Crystal & Symmetry & System & Method & Remark & Result & experiment \\
\hline
tantalum(IV) sulfide (TaS₂) & - & sheet & LDA+SOC & - & density of states within about 0.2 eV of the Fermi level 0.708 states/eV per atom & - \\
Ni4Cd3Ge3 & P2/m & - & r²SCAN & - & density of states within about 0.2 eV of the Fermi level 0.329 states/eV per atom & - \\
Mg₂PbSbBr₃ & P4/mmm, No. 123 & at 0.5 GPa & RPBE & - & density of states within about 0.2 eV of the Fermi level 0.123 states/eV per atom & - \\
PtNiGeSi & Pm, No. 6 & - & GGA-PBE & - & density of states within about 0.2 eV of the Fermi level 0.364 states/eV per atom & - \\
ordered TiGe₀.₅Si₁.₅ & C2, No. 5 & sheared by +1.5% between the [100] and [010] axes & LDA & - & density of states within about 0.2 eV of the Fermi level 0.382 states/eV per atom; energy relative to the unstrained cell 1.167 meV/atom; shear stress 1.778 GPa & - \\
K₄CuCrS₄ (potassium copper chromium sulfide) & I222, No. 23 & under biaxial strain of +1% in the (001) plane & GGA-PBEsol & - & density of states within about 0.2 eV of the Fermi level 0.508 states/eV per atom; spin polarisation near the Fermi level 100 %; largest spin moment on one atom 2.595 μB; energy relative to the unstrained cell 0.572 meV/atom; mean in-plane stress, positive in tension 0.428 GPa & - \\
CuPTe₂ & P-4m2, No. 115 & - & GGA-PBEsol & - & density of states within about 0.2 eV of the Fermi level 0.319 states/eV per atom; mean Fermi velocity 6.050 10⁵ m/s & - \\
TaNbP2 & Pmm2 & -1.5% biaxial strain in the (010) plane & r²SCAN & - & density of states within about 0.2 eV of the Fermi level 0.097 states/eV per atom; energy relative to the unstrained cell 8.014 meV/atom; mean in-plane stress, positive in tension -5.323 GPa & - \\
InGaCuO4 & R3m & - & GGA-PBEsol & - & density of states within about 0.2 eV of the Fermi level 0.315 states/eV per atom; spin polarisation near the Fermi level -85.38 %; largest spin moment on one atom 0.614 μB & - \\
NbPbS₂ (niobium lead sulfide) & P6₃/mmc, No. 194 & - & GGA-PBEsol & - & density of states within about 0.2 eV of the Fermi level 0.320 states/eV per atom & - \\
potassium hexachlorotantalate(IV) (K₂TaCl₆) & Fm-3m, No. 225 & - & WC & - & density of states within about 0.2 eV of the Fermi level 0.771 states/eV per atom & - \\
MoReSe₄ (molybdenum rhenium selenide) & P-6m2, No. 187 & using the MoReS₄ cell parameters & vdW-DF-C09 & - & density of states within about 0.2 eV of the Fermi level 0.440 states/eV per atom & - \\
ordered InP₀.₅Sb₀.₅ & P3m1, No. 156 & - & WC & doubtful & density of states within about 0.2 eV of the Fermi level 0.054 states/eV per atom & - \\
NbMoS₂Se₂ & P3m1, No. 156 & - & LDA & - & density of states within about 0.2 eV of the Fermi level 0.476 states/eV per atom & - \\
SnGe5Si2 & P3m1 & -1.5% uniaxial strain along [0001], other dimensions held & r²SCAN & - & density of states within about 0.2 eV of the Fermi level 0.054 states/eV per atom; energy relative to the unstrained cell 2.995 meV/atom; uniaxial stress, positive in tension -2.585 GPa & - \\
L12 TaRh₃ & - & - & r²SCAN & - & density of states within about 0.2 eV of the Fermi level 0.492 states/eV per atom; mean Fermi velocity 5.554 10⁵ m/s & - \\
TlCuSnN₂ (thallium copper tin nitride) & P-4m2, No. 115 & - & LDA & - & density of states within about 0.2 eV of the Fermi level 0.211 states/eV per atom & - \\
RuWCN & Pmm2 & on the lattice of TaWCN & MS2 & - & density of states within about 0.2 eV of the Fermi level 0.874 states/eV per atom; mean Fermi velocity 2.677 10⁵ m/s & - \\
A15 Nb₃Ga & - & +3% [001] uniaxial strain & LDA & - & density of states within about 0.2 eV of the Fermi level 1.474 states/eV per atom & - \\
V₆BiSb (vanadium bismuth antimonide) & P-6m2, No. 187 & - & LDA & - & density of states within about 0.2 eV of the Fermi level 0.906 states/eV per atom & - \\
Sc2AlP3 & P-6m2 & - & PBE+rVV10L & - & density of states within about 0.2 eV of the Fermi level 0.186 states/eV per atom & - \\
hcp platinum & P6₃/mmc, No. 194 & - & rSCAN & doubtful & density of states within about 0.2 eV of the Fermi level 1.726 states/eV per atom & - \\
KTiPBr & R3m, No. 160 & - & GGA-PBEsol & - & density of states within about 0.2 eV of the Fermi level 0.505 states/eV per atom; mean Fermi velocity 0.963 10⁵ m/s; spin polarisation near the Fermi level 91.28 %; largest spin moment on one atom 0.767 μB & - \\
HfMoN2 & P-6m2 & +1.5% biaxial strain in the (11-20) plane & r2SCAN+rVV10 & - & density of states within about 0.2 eV of the Fermi level 0.547 states/eV per atom & - \\
TiLi intermetallic & P4/nmm, No. 129 & - & WC & - & density of states within about 0.2 eV of the Fermi level 0.896 states/eV per atom & - \\
ordered Ta₀.₅Nb₀.₅N & P-6m2, No. 187 & using the TaNbC₂ cell parameters & GGA-PBE & doubtful & density of states within about 0.2 eV of the Fermi level 0.084 states/eV per atom & - \\
RuCuAl₂ intermetallic & P4/mmm, No. 123 & - & GGA-PBE & - & density of states within about 0.2 eV of the Fermi level 0.298 states/eV per atom; mean Fermi velocity 6.607 10⁵ m/s & - \\
NbSSe & P-3m1 & - & optB88-vdW & - & density of states within about 0.2 eV of the Fermi level 0.944 states/eV per atom & - \\
Rh₂Bi intermetallic & Fm-3m, No. 225 & - & vdW-DF-cx & - & density of states within about 0.2 eV of the Fermi level 0.511 states/eV per atom; mean Fermi velocity 5.901 10⁵ m/s; shear modulus (Hill average) 28.56 GPa; Young's modulus (Hill average) 80.08 GPa; elastic constant C11 172.9 GPa; elastic constant C12 118.1 GPa & - \\
LiCaCu4 & Cmmm & +1% biaxial strain in the (100) plane & GGA-PBEsol & - & density of states within about 0.2 eV of the Fermi level 0.397 states/eV per atom & - \\
B20 manganese silicide & P2₁3, No. 198 & +3% uniaxial deformation along [110], cell otherwise fixed & AM05 & - & density of states within about 0.2 eV of the Fermi level 0.745 states/eV per atom; spin polarisation near the Fermi level -37.95 %; largest spin moment on one atom 1.008 μB & unstrained MnSi (cubic B20, P213): ordered moment = 0.4 μB (for Mn, 0 K) \\
orthorhombic palladium monosilicide & - & under biaxial strain of +0.75% in the (001) plane & GGA-PBE & - & density of states within about 0.2 eV of the Fermi level 0.288 states/eV per atom; energy relative to the unstrained cell 1.031 meV/atom; mean in-plane stress, positive in tension 1.419 GPa & - \\